Simulation summary

According to DFT (LDA), the (010) surface of PtGe2 (space group Pnnm) (9.3 Å film) has a density of states N(E) averaged over approximately EF ± 0.2 eV of 0.602 states/eV per atom. According to vdW-DF2, a (001)-oriented surface of AgAs2CuMg2 (space group P-4m2, no. 115) (19.9 Å thick film) has a density of states N(E) averaged over approximately EF ± 0.2 eV of 0.086 states/eV per atom. According to r2SCAN+rVV10, a (11-20)-oriented surface of WC-type niobium mononitride (5.9 Å thick film) has a density of states N(E) averaged over approximately EF ± 0.2 eV of 0.596 states/eV per atom. According to r2SCAN+D3(BJ), a sheet of 3R-NbS2 (space group R3m) (4 layers) has a density of states N(E) averaged over approximately EF ± 0.2 eV of 0.916 states/eV per atom. According to PBEsol+D3(BJ), a (110)-oriented surface of GaInSe2 (space group P4/mmm, no. 123) (11.3 Å thick film) has a density of states N(E) averaged over approximately EF ± 0.2 eV of 0.400 states/eV per atom. At the DFT (PBE) level, a (111)-oriented surface of L12 FeNi3 (8.2 Å thick film) shows a density of states N(E) averaged over approximately EF ± 0.2 eV of 0.873 states/eV per atom and a highest spin magnetic moment among all atomic sites of 2.955 μB. At the PW91 level, a (001)-oriented surface of nickel monoaluminide (space group P213, no. 198) (9.3 Å thick film) shows a density of states N(E) averaged over approximately EF ± 0.2 eV of 0.368 states/eV per atom. At the DFT (PBE) level, a (11-20)-oriented surface of AlCTaTi (space group R3m, no. 160) (7.7 Å thick film) shows a density of states N(E) averaged over approximately EF ± 0.2 eV of 0.613 states/eV per atom. According to DFT (PBE), a (111)-oriented surface of L12 HfIr3 (9.1 Å thick film) has a density of states N(E) averaged over approximately EF ± 0.2 eV of 1.068 states/eV per atom. At the DFT (LDA) level, a (111) film of TiPt3 (about 9 Å thick) shows a density of states N(E) averaged over approximately EF ± 0.2 eV of 0.506 states/eV per atom. At the DFT (PBE) level, beta-FeB (space group Pnma) shows a density of states N(E) averaged over approximately EF ± 0.2 eV of 0.761 states/eV per atom, a degree of spin polarisation around EF of -63.37 % and a highest spin magnetic moment among all atomic sites of 1.301 μB. In experiments on FeB (Pnma), the ordered moment is 1.1 μB (for Fe, 4 K, magnetisation). According to WC, a thin (0001)-oriented layer of Ga3Pt2 (≈10 Å thick, Ga → In substitution at the outermost Ga sites) has a density of states N(E) averaged over approximately EF ± 0.2 eV of 0.346 states/eV per atom. According to DFT (PBE), RhIrO4 (space group Cmmm) has a density of states N(E) averaged over approximately EF ± 0.2 eV of 0.547 states/eV per atom. At the DFT (PBE) level, a (010)-oriented surface of Al6TiW (space group C2/m, no. 12) (5.7 Å thick film) shows a density of states N(E) averaged over approximately EF ± 0.2 eV of 0.595 states/eV per atom. At the DFT (r2SCAN) level, a (11-20)-oriented surface of AgCu2Sn (space group P-6m2, no. 187) (6.1 Å thick film) (remark: doubtful: the cells may differ in a second way, such as a distortion that only some of them made, so their differences needn't come from the stated change) shows a density of states N(E) averaged over approximately EF ± 0.2 eV of 0.448 states/eV per atom. At the DFT (LDA) level, a (100)-oriented surface of white tin (tin) (14.8 Å thick film) shows a density of states N(E) averaged over approximately EF ± 0.2 eV of 0.545 states/eV per atom. At the DFT (PBEsol) level, a (100)-oriented surface of MoTaW (space group Fmm2, no. 42) (7.9 Å thick film) shows a density of states N(E) averaged over approximately EF ± 0.2 eV of 0.979 states/eV per atom. At the BLYP level, a (001)-oriented surface of rock-salt lanthanum monoselenide (space group Fm-3m, no. 225) (15.3 Å thick film) shows a density of states N(E) averaged over approximately EF ± 0.2 eV of 0.577 states/eV per atom. According to DFT (PBEsol), the (101) surface of L10 CoPt (space group P4/mmm) (13.1 Å film) has a density of states N(E) averaged over approximately EF ± 0.2 eV of 1.208 states/eV per atom, a degree of spin polarisation around EF of -69.23 % and a highest spin magnetic moment among all atomic sites of 2.057 μB. At the rev-vdW-DF2 level, sudovikovite (platinum diselenide) shows a density of states N(E) averaged over approximately EF ± 0.2 eV of 0.241 states/eV per atom. According to DFT (r2SCAN), a (100)-oriented surface of AlSi2Y2 (space group Immm, no. 71) (6.1 Å thick film) (remark: doubtful) has a density of states N(E) averaged over approximately EF ± 0.2 eV of 0.609 states/eV per atom. At the DFT (PBEsol) level, a (100)-oriented surface of GePt2Si (space group Pmn21, no. 31) (3.6 Å thick film) shows a density of states N(E) averaged over approximately EF ± 0.2 eV of 0.497 states/eV per atom. According to DFT (PBEsol), the (001) surface of Ta2NbC3 (space group I4/mmm) (20.2 Å film) has a density of states N(E) averaged over approximately EF ± 0.2 eV of 0.310 states/eV per atom. According to DFT (r2SCAN), a (010)-oriented surface of Ag2Ni3Sn2 (space group Cm, no. 8) (6.0 Å thick film) has a density of states N(E) averaged over approximately EF ± 0.2 eV of 0.673 states/eV per atom. At the DFT (LDA) level, a (100)-oriented surface of NbO4W (space group Cmmm, no. 65) (3.5 Å thick film) shows a density of states N(E) averaged over approximately EF ± 0.2 eV of 0.567 states/eV per atom. According to DFT (PBEsol), the (100) surface of Au3In (space group Pmmn) (9.4 Å film) has a density of states N(E) averaged over approximately EF ± 0.2 eV of 0.413 states/eV per atom. At the DFT (PBE) level, a (010)-oriented surface of GeRh2Si (space group Pmc21, no. 26) (19.3 Å thick film) shows a density of states N(E) averaged over approximately EF ± 0.2 eV of 0.347 states/eV per atom. According to DFT (LDA), a (001)-oriented surface of δ-hafnium mononitride (13.5 Å thick film) has a density of states N(E) averaged over approximately EF ± 0.2 eV of 0.277 states/eV per atom. According to DFT (PBE), AsNb2P (space group Imm2, no. 44) (remark: doubtful) has a density of states N(E) averaged over approximately EF ± 0.2 eV of 0.175 states/eV per atom and a mean carrier speed at the Fermi energy of 3.098 10⁵ m/s. At the DFT (PBE) level, a (100)-oriented surface of LaRuSi3 (space group I4mm, no. 107) (6.4 Å thick film) shows a density of states N(E) averaged over approximately EF ± 0.2 eV of 0.517 states/eV per atom. According to DFT (PBE), Nb5Ti2 (space group C2/m, no. 12) has a density of states N(E) averaged over approximately EF ± 0.2 eV of 1.573 states/eV per atom. At the DFT (PBEsol) level, a thin (110)-oriented layer of hafnium disilicide (≈11 Å thick, Hf → Ti substitution at the outermost Hf sites) (remark: doubtful) shows a density of states N(E) averaged over approximately EF ± 0.2 eV of 0.351 states/eV per atom.